First-principles data

In2Al2NP3 [Amm2] (biaxially strained by -3% in the (001) plane) was studied in r2SCAN, where its a equals 3.774 Å, its lattice parameter b equals 7.407 Å, its cell length c equals 11.16 Å, its crystallographic density D_x equals 4.159 g/cm³, its ⟨d_NN⟩ equals 2.202 Å and its minimum distance from Al to its nearest neighbors equals 1.936 Å.
Within PBEsol, TaNbMo2 [Pm] is found to have a compression modulus of 237 GPa.
KBa2SbO5 [Immm] (lattice fixed to that of KBa2BiO5) was studied in GW (G0W0@HSE06), where its calculated smallest valence-to-conduction band gap at the same k-point equals 4.395 eV.
Cr3WSb8 [P422] (biaxially strained by -3.6% in the (110) plane) was studied in r2SCAN, where its lowest Γ-point phonon frequency excluding acoustic modes (imaginary reported as negative) equals 41.15 cm^-1.
Hf2CoN [Cmcm] (uniaxial strain ∥ [010]: -2.4%) was studied in rVV10, where its density of states within about 0.2 eV of the Fermi energy equals 0.697 states/eV per atom.
Hf3N4 [C2/m] was studied in r2SCAN, where its structural energy difference relative to the I-43d form equals -85.87 meV atom⁻¹.
Within PET-OMat-S (machine-learned potential), InGa3Al4Sb8 [R3m] (remark: without LO-TO splitting) is found to have a highest Γ-point phonon frequency of 314 cm^-1.
MgY2Zn [P4/mmm] was studied in r2SCAN, where its atomic volume equals 25.2 Å³/atom.
In2AlN2P [P3m1] was studied in PET-OMat-S (machine-learned potential), where its Voigt–Reuss–Hill shear modulus equals 38.03 GPa, its isotropic Young's modulus in the Voigt–Reuss–Hill (VRH) scheme equals 101.0 GPa, its c11 equals 147.5 GPa, its c12 equals 69.35 GPa, its c13 equals 64.47 GPa and its c33 equals 196.0 GPa.
TiSiO4 [I-4] (biaxially strained by +3% in the (001) plane) was studied in LDA, where its strain-induced change in total energy equals 9.384 meV atom⁻¹ and its mean in-plane normal stress in the tension-positive convention equals 2.563 GPa.
Within HISS, Pb6SSe5 [C2/m] (biaxially strained by +0.5% in the (100) plane) is found to have an atomic volume of 28.8 Å³/atom.
SiBr2Cl [C2/m] (pressurized to 1.5 GPa) was studied in r2SCAN+D3(BJ) (remark: without LO-TO splitting), where its highest Γ-point phonon frequency equals 600 cm^-1.
ZnHfF6 [R-3] was studied in PET-MAD-S 1.6 (machine-learned potential), where its ΔH_f equals -3.53 eV/atom.
B33 ZrAl was studied in PBEsol, where its atomic volume equals 19.2 Å³/atom.
Ca4MgAg [P4/mmm] was studied in r2SCAN, where its (ρλ)_c equals 16.38 10⁻¹⁶ Ω m².
La3Pb2Ga [P-3m1] was studied in PBEsol, where its atomic volume equals 29.5 Å³/atom.
K4HClBr2 [P2/m] (+2.25% biaxial strain parallel to (001), zero out-of-plane strain) was studied in r2SCAN, where its static dielectric constant equals 7.3.
AuCuAl2Se4 [I-4] was studied in r2SCAN+D3(BJ), where its hole effective mass m_h* harmonically averaged over directions equals 0.468 m_e.
Cu2P [Fm-3m] was studied in r2SCAN, where its lowest Γ-point phonon frequency excluding acoustic modes (imaginary reported as negative) equals 149.2 cm^-1, its λ equals 0.296 and its electronic mean free path ℓ at 300 K equals 11.70 nm.
Within MS2, Nb2MoAu [Fm-3m] is found to have a calculated band gap E_g of 0.00 eV.
ZnCd3S4 [P-43m] was studied in PBEsol (remark: doubtful), where its one-third of the trace of the high-frequency dielectric tensor equals 6.359 and its directionally averaged long-wavelength refractive index equals 2.522.
Within PBEsol, HfSi2GeO8 [Cmm2] (remark: without LO-TO splitting) is found to have a highest Γ-point phonon frequency of 882 cm^-1.
Within PBEsol, CaZn7O8 [P3m1] is found to have a lowest Γ-point phonon frequency excluding acoustic modes (imaginary reported as negative) of 82.37 cm^-1.
NbMo7 [Im-3m] was studied in r2SCAN-L, where its density of states within about 0.2 eV of the Fermi energy equals 0.614 states/eV per atom.
Within PBEsol, RbLiWO4 [I-4] (remark: without LO-TO splitting) is found to have a highest Γ-point phonon frequency of 945 cm^-1.
Sn5Pb4Si3 [P3m1] was studied in PET-MAD-S 1.6 (machine-learned potential), where its ΔH_f equals 0.25 eV/atom.
B6Sb5P [P31m] ([11-20], [0001] shear strain component = +1.5%) was studied in PBEsol (remark: doubtful), where its static dielectric constant equals 11.8.
SnReS3Se [P3m1] was studied in vdW-DF2, where its atomic volume equals 23.8 Å³/atom.
Pb3SnS4 [R-3m] (at 2 GPa) was studied in PBEsol0+SOC, where its atomic volume equals 24.1 Å³/atom.
bixbyite In2O3 (+2.4% biaxial strain parallel to (001), zero out-of-plane strain) was studied in PBEsol (remark: without LO-TO splitting), where its highest Γ-point phonon frequency equals 556 cm^-1. When unstrained In2O3 (cubic bixbyite, Ia-3) is measured, the highest zone-centre phonon is 628 cm⁻¹ (powder, 300 K, Raman scattering).
YHfNO2 [I212121] was studied in r2SCAN+D3(BJ), where its ΔH_f equals -3.13 eV/atom.
Ta2WRu [F-43m] was studied in HSE06, where its atomic volume equals 16.0 Å³/atom.